{"compound": "tellurium", "space_group": "R3̄m", "method": "r2SCAN+D4", "mean atomic volume [Å³ per atom]": 31.9, "observed": "Te (P3121): volume 33.94 Å³/atom (diffraction)"}
{"compound": "Li5 Sb1 Te1", "space_group": "P4/mmm", "method": "HSE06+D3", "mean atomic volume [Å³ per atom]": 17.8}
{"compound": "Br47 Cu8 I1 Mo1 Tl23", "space_group": "P1", "method": "r2SCAN+U+rVV10", "mean atomic volume [Å³ per atom]": 29.3}
{"compound": "Bi1 Ca2 I1", "space_group": "P6₃/mmc", "method": "r2SCAN+rVV10", "mean atomic volume [Å³ per atom]": 35.2}
{"compound": "Li2 O15 U3 V2", "space_group": "I4₁/amd", "method": "r2SCAN", "mean atomic volume [Å³ per atom]": 15.2}
{"compound": "trigonal V₆C₅", "method": "r2SCAN", "mean atomic volume [Å³ per atom]": 9.7, "observed": "volume 9.79 Å³/atom (diffraction)"}
{"compound": "S1 Se1 Sn2", "space_group": "R3m", "method": "r2SCAN+rVV10", "mean atomic volume [Å³ per atom]": 27.4}
{"compound": "Cd4Ge3SiP8", "space_group": "P-4", "method": "r2SCAN", "mean atomic volume [Å³ per atom]": 22.1}
{"compound": "hessite (silver telluride)", "method": "r2SCAN+rVV10", "mean atomic volume [Å³ per atom]": 22.5, "observed": "volume 22.58 Å³/atom (295 K, diffraction)"}
{"compound": "B1 Co32 Si15", "space_group": "Cm", "method": "r2SCAN", "mean atomic volume [Å³ per atom]": 10.4}
{"compound": "Mn1 Ni1 O3", "space_group": "R3c", "method": "r2SCAN+U", "mean atomic volume [Å³ per atom]": 9.4}
{"compound": "Fe1 Tc1 Ti2", "space_group": "P4/mmm", "system": "NSP calculation", "method": "r2SCAN", "mean atomic volume [Å³ per atom]": 13.8}